Simulation summary

FeY2C4 [Ibam, no. 72] was studied in r2SCAN, where its largest sphere-integrated spin magnetic moment equals 0.51 μ_B.
TiLuO3Br [C2/m, no. 12] was studied in r2SCAN, where its energy above hull (E_hull) equals 0.0 meV atom⁻¹, its cohesive energy (E_coh) equals 6.39 eV per atom and its density equals 6.39 g/cm³.
Within r2SCAN+rVV10, C14H28N2O12Zn [P-1] is found to have an average Bader volume per N atom of 12.6 Å3, an average Bader volume per H atom of 3.5 Å3, an average Bader volume per Zn atom of 8.9 Å3, an average Bader volume per C atom of 8.8 Å3 and an average Bader volume per O atom of 17.7 Å3.
Within HSE06, MoF3 [R-3c, no. 167] is found to have a largest sphere-integrated Mo moment magnitude of 1.75 μ_B. Experimentally, it has an ordered moment of 3 μB (rhombohedral VF3 type, for Mo, approximate, neutron diffraction).
MgYRbBr6 [P-31c, no. 163] was studied in r2SCAN+rVV10, where its average Rb Bader charge equals 0.87 e, its average Y Bader charge equals 2.10 e, its average Mg Bader charge equals 1.72 e and its average Br Bader charge equals -0.78 e.
Within r2SCAN+rVV10, C5H8AgBrN2 [C2/m] is found to have a density-of-states mass of conduction electrons of 4.2 mₑ, a CB effective density of states at 300 K of 2.2e+20 per cm³, an energy separation to the next conduction band of 1.29 eV, a hole effective mass of 1.3 mₑ, a density of states effective mass of holes of 2.2 mₑ and a hole effective density of states (Nv) at 300 K of 8.3e+19 per cm³.
Within r2SCAN+U+rVV10, Fe7Sb10O18Br8 [P-1, no. 2] is found to have a spin contribution to the total magnetic moment with SOC of 12.00 μB per formula unit.
GaZn3Mg [P21/m, no. 11] was studied in r2SCAN, where its V_zz(Mg) equals 1.57 ×10²¹ V/m², its EFG asymmetry (Mg) equals 0.11, its Mg quadrupolar coupling magnitude equals 7.54 MHz, its highest NQR transition frequency for Mg equals 2.26 MHz, its V_zz(Ga) equals 4.45 ×10²¹ V/m² and its EFG asymmetry (Ga) equals 0.96.
MnW2Ti [F-43m, no. 216] was studied in r2SCAN, where its plasma energy equals 4.30 eV, its r.m.s. Fermi speed equals 4.46 ×10⁵ m/s and its electrical resistivity times electron MFP equals 12.5 ×10⁻¹⁶ Ω m².
LiSeF5 [Cc, no. 9] was studied in r2SCAN, where its energy separation between the two highest valence bands equals 0.00 eV.
NpPb2Na3Se6 [C2/m, no. 12] was studied in r2SCAN+rVV10, where its Pb 6s electron count per atom (filled states) equals 1.9, its centre of gravity of the occupied Pb 6s states with respect to the Fermi energy equals -6.83 eV, its Pb 6p electron count per atom (filled states) equals 1.6, its Np 6d electron count per atom (filled states) equals 2.4, its Np 5f electron count per atom (filled states) equals 3.9 and its centre of gravity of the occupied Np 5f states with respect to the Fermi energy equals -0.88 eV.
Sr2BO3Br [P-3m1, no. 164] was studied in HSE06, where its computed energy band gap equals 4.72 eV.
perovskite CoDyO3 was studied in r2SCAN+U, where its average volume per atom equals 10.2 Å³ per atom. Experiment gives it a volume of 10.35 Å³/atom (diffraction).
Within r2SCAN+rVV10, C5H8N6O [P21/c, no. 14] is found to have a nearest-neighbour H–N distance of 1.01 Å, a nearest-neighbour C–N distance of 1.16 Å, a nearest-neighbour C–O distance of 1.26 Å and a distance between nearest carbon atoms of 1.39 Å.
Within r2SCAN, Mg2RuGa3 [Cmcm] is found to have a R(450 nm) of 50 %, a R(550 nm) of 48 %, a R(633 nm) of 49 % and a R(650 nm) of 50 %.
Within r2SCAN+rVV10, NiPSe3 [R-3, no. 148] is found to have an enthalpy of formation of -0.28 eV per atom.